{"compound": "4H-gallium selenide", "system": "sheet, 2-layer stack", "observed": "GaSe (phase not stated): electron affinity 3.35 eV", "method": "DFT (LDA)", "electron affinity [eV]": 4.15}
{"compound": "chalcopyrite silver gallium telluride", "system": "Sn(Ga) defect, 1/8 substitution", "method": "PBE0", "largest spin moment on one atom [μB]": 0.107}
{"compound": "Nb₃Al₈", "space_group": "#12", "method": "r²SCAN+rVV10", "remark": "doubtful: it includes the strain energy of another functional's geometry", "formation energy [eV per atom]": -0.39}
{"compound": "moissanite-6H (silicon carbide)", "system": "V(C)[0] defect (site 1 of 3), cell size N_atoms = 48", "method": "DFT-PBEsol", "mean outward shift of the defect site's first shell of neighbours [Å]": 0.036, "largest shift of a host atom [Å]": 0.060}
{"compound": "zincblende zinc telluride", "system": "Se(Te) defect, 1/16 substitution", "method": "DFT (r2SCAN)", "substitution energy [eV]": -0.42}
{"compound": "Mo₃NbS₄Se₄", "space_group": "#156", "system": "Br(Se) defect (site 1 of 4), 1/12 substitution", "method": "PBE+D3(BJ)", "density of states within about 0.4 eV of the Fermi level [states/eV per atom]": 0.308}
{"compound": "Ba2HfZrS3O3", "space_group": "Cmmm", "method": "DFT-PBE", "remark": "doubtful: the cell and its end members may not have kept one structure", "energy of mixing from Ba2HfZrO6 and Ba2HfZrS6 in the P4/mmm structure [meV/atom]": 172.2}
{"compound": "LuTe", "space_group": "P63/mmc", "system": "(11-20) surface, 10.0 Å film", "method": "PET-OMAD-S (machine-learned potential)", "surface energy [J/m²]": 0.71}
{"compound": "HfPtSi2", "space_group": "Pmn21", "method": "DFT-PBE", "lattice constant a [Å]": 4.109, "lattice constant b [Å]": 5.774, "lattice constant c [Å]": 5.294, "density [g/cm³]": 11.36, "mean distance to the nearest neighbour [Å]": 2.597, "shortest distance between two atoms [Å]": 2.539}
{"compound": "wurtzite boron nitride", "system": "S(N) defect, 1/18 substitution", "method": "DFT-PBE", "remark": "doubtful: it includes the strain energy of another functional's geometry", "substitution energy [eV]": 8.31}
{"compound": "GeSi₃C", "space_group": "#8", "method": "SevenNet-l3i5 (machine-learned potential)", "remark": "doubtful: it relaxed to a cell whose proportions differ from the given one's by over 8%", "bulk modulus [GPa]": 99}
{"compound": "HfTaC₂", "space_group": "#166", "system": "W(Ta) defect, 25% W doping", "method": "DFT-PBE", "lattice constant a [Å]": 3.204, "lattice constant c [Å]": 15.78, "mean distance from the doped site to its 6 nearest neighbours [Å]": 2.231, "change in volume per atom [%]": -1.030}
{"compound": "TiMoC₂ (10-10) surface", "space_group": "#166", "system": "film thickness 4.4 Å", "method": "SevenNet-0 (machine-learned potential)", "surface energy [J/m²]": 3.32}
{"compound": "RbFeTe₂", "space_group": "#15", "method": "DFT-PBE", "computed widest gap near the Fermi level [eV]": 0.278, "computed gap between filled and empty levels [eV]": 0.278}
{"compound": "CaInAl₂As (11-20) surface", "space_group": "#156", "system": "film thickness 6.6 Å", "method": "PET-OMat-S (machine-learned potential)", "surface energy [J/m²]": 0.38}
{"compound": "SnSi₄Ge₅", "space_group": "#8", "system": "B(Si) defect (site 4 of 4), 1/12 substitution", "method": "DFT (LDA)", "remark": "doubtful: it includes the strain energy of another functional's geometry", "substitution energy [eV]": 0.80}
{"compound": "TaSnS₂Se₂", "space_group": "#6", "system": "S(Se)[0] defect (next to 2 Sn and 1 Ta), cell size N_atoms = 24", "method": "vdW-DF2", "density of states within about 0.4 eV of the Fermi level [states/eV per atom]": 0.329}
{"compound": "PtTeS", "system": "sheet", "method": "LDA (VWN)", "computed band gap [eV]": 0.51}
{"compound": "6R-lead iodide", "space_group": "#166", "system": "sheet, 2-layer stack", "method": "PBE+D3(BJ)", "electron effective mass [electron masses]": 0.26}
{"compound": "GaAl₂N₃", "space_group": "#146", "system": "Sn(Ga) defect (site 1 of 2), 1/8 substitution", "method": "DFT (r2SCAN)", "net spin moment of the cell [μB]": 0.926, "largest spin moment on one atom [μB]": 0.146}
{"compound": "In4PAs3", "space_group": "Pmm2", "method": "GFN1-xTB (tight binding)", "bulk modulus [GPa]": 56}
{"compound": "MgHf₂O₅ (001) surface", "space_group": "#63", "system": "film thickness 5.2 Å", "method": "DFT-PBE", "ionization energy [eV]": 5.50}
{"compound": "α-gallium germanium telluride", "system": "sheet, 2-layer stack", "method": "PBE+D3(BJ)", "electron affinity [eV]": 4.14}
{"compound": "L10 CuNi", "space_group": "P4/mmm", "system": "Al substituting for Ni, 1 in 16", "method": "r²SCAN+rVV10", "substitution energy [eV]": -1.68}
{"compound": "GaScN₂ (11-20) surface", "space_group": "#160", "system": "film thickness 9.9 Å", "method": "DFT-PBEsol", "mean distance to the nearest neighbour [Å]": 1.951, "distance between the film's outermost nuclei [Å]": 8.498, "shortest distance between two atoms [Å]": 1.857}
{"compound": "SnGeCSi₂", "space_group": "#8", "method": "DFT-PBEsol", "formation energy [eV per atom]": 0.36}
{"compound": "PbCdSSe", "space_group": "#160", "method": "SevenNet-0 (machine-learned potential)", "elastic constant C11 [GPa]": 34.10, "elastic constant C12 [GPa]": 34.36, "elastic constant C13 [GPa]": -7.06, "elastic constant C33 [GPa]": 24.81, "elastic constant C44 [GPa]": 3.03}
{"compound": "TaNbP₂ (010) surface", "space_group": "#7", "system": "film thickness 14.1 Å", "method": "WC", "remark": "doubtful: it includes the strain energy of another functional's geometry", "surface energy [J/m²]": 2.65}
{"compound": "antimony arsenide (SbAs)", "space_group": "#160", "observed": "SbAs (R-3m): volume 25.35 Å³/atom (diffraction)", "method": "DFT (r2SCAN)", "volume [Å³ per atom]": 26.5}
{"compound": "Si₂CGe (11-20) surface", "space_group": "#160", "system": "film thickness 3.4 Å", "method": "DFT-PBE", "electron affinity [eV]": 4.21}
{"compound": "Y2TaNbO8", "space_group": "P1", "system": "P substituting for O (site 3 of 8), 1 in 16", "method": "DFT-PBEsol", "net spin moment of the cell [μB]": 1, "largest spin moment on one atom [μB]": 0.212}
{"compound": "La₂ScInO₆ (010) surface", "space_group": "#14", "system": "film thickness 11.7 Å", "method": "B3LYP", "computed band gap [eV]": 4.55}